- 2H-silicon carbide (space group No. 186), started as wurtzite: WC calculated band gap E_g 2.2 eV; vs experiment: band gap = 3.3 eV (2H, indirect)
- WZrS3Te (space group No. 187): PBE+D3(BJ) calculated band gap E_g 0.0 eV
- TaNbS2F4 (space group P4/mmm), -2% uniaxial strain along [100]: PBEsol calculated band gap E_g 0.0 eV
- ordered Sr0.5Ca0.5F2 (space group No. 123): HSE06 calculated band gap E_g 9.1 eV
- ScIr2 (space group No. 227), on the lattice of ScNi2: PBE calculated band gap E_g 0.0 eV; vs experiment: unstrained ScIr2 (phase not stated): band gap = 0 eV (a metal, no gap)
- phosphorus (space group No. 64), +1% biaxial strain in the (010) plane: PBE+D3(BJ) calculated band gap E_g 0.0 eV; vs experiment: unstrained P (black phosphorus, Cmce): band gap = 0.3 eV (bulk)
- ordered Cd0.8Hg0.2Se (space group No. 119), +3% biaxial strain in the (100) plane, other dimensions held: HSE06 calculated band gap E_g 0.9 eV
- Hf3V2Se8Te2 (space group No. 156): PBE+D3(BJ) calculated band gap E_g 0.0 eV
- Sr2HfZrO6 (space group No. 87), -3% biaxial strain in the (110) plane: BLYP calculated band gap E_g 4.0 eV
- anatase (titanium dioxide): GLLB-SC calculated band gap E_g 4.3 eV; vs experiment: band gap = 3.2 eV (anatase, bulk)
- silver chromium diselenide (space group No. 160), spins alternating (0001) planes: HSE03 calculated band gap E_g 1.1 eV; vs experiment: AgCrSe2 (ordered layered phase, R3m): band gap = 0.5 eV (single crystal, optical conductivity from reflectivity)
- KAs4O6Cl (space group P6/mmm): HSE06@PBE calculated band gap E_g 4.4 eV
- K2H2OS (space group No. 6): HSE06@PBE calculated band gap E_g 4.6 eV
- Si7Ge4Sn3 (space group No. 8), +3.6% biaxial strain in the (010) plane: optB88-vdW calculated band gap E_g 0.0 eV
- CaCdHg6S8 (space group No. 111), at 8 GPa: HSE06@PBE calculated band gap E_g 1.3 eV
- CuScW2O8 (space group No. 3): PBEsol calculated band gap E_g 0.9 eV
- chromium ditelluride, two-dimensional structure, -1.6% uniaxial strain along a shortest lattice vector: r2SCAN calculated band gap E_g 0.0 eV
- Ga5AlP6 (space group No. 156), +6.75% shear strain between [0001] and [1-100]: GLLB-SC calculated band gap E_g 1.8 eV
- InGaSeTe (space group No. 187): HSE06 calculated band gap E_g 1.0 eV
- TiSi3O8 (space group No. 65), on the lattice of SnSi3O8: PBE calculated band gap E_g 1.6 eV
- sodium niobate (space group No. 160): r2SCAN calculated band gap E_g 2.9 eV; vs experiment: NaNbO3 (Pbcm): band gap = 3.4 eV (photoconductivity)
- Sb2Ti2O7 (space group Fd-3m), on the lattice of Sb2Sn2O7: PBEsol calculated band gap E_g 2.1 eV
- Ti2NbMoS8 (space group No. 156): PBE+D3(BJ) calculated band gap E_g 0.0 eV
- ZrGeO4 (space group P-4m2), at 3 GPa: PBEsol calculated band gap E_g 1.1 eV
- GeS, sheet, +1.2% uniaxial strain in its plane, at right angles to a shortest lattice vector: HSEsol calculated band gap E_g 1.8 eV
- K2TaNbO6 (space group No. 123): r²SCAN+rVV10 calculated band gap E_g 2.0 eV; vs experiment: KTa0.5Nb0.5O3 (alloy): band gap = 3.6 eV
- cassiterite (tin dioxide): HSEsol calculated band gap E_g 2.7 eV; vs experiment: band gap = 3.5 eV (approximate)
- YScInN3 (space group No. 107), +1.5% biaxial strain in the (110) plane: PBE calculated band gap E_g 0.7 eV
- zirconium pentatelluride, two-dimensional structure, +2.25% biaxial strain in its plane: r2SCAN calculated band gap E_g 0.0 eV
- ordered Ga0.875Al0.125N (space group No. 156), -1% biaxial strain in the (0001) plane: HSE06@PBE calculated band gap E_g 3.4 eV
- germanium selenide, two-dimensional structure: r2SCAN calculated band gap E_g 2.6 eV
- InGa2AlP4 (space group No. 115), +4.5% uniaxial strain along [001], other dimensions held: GW (G₀W₀@PBEsol) calculated band gap E_g 1.8 eV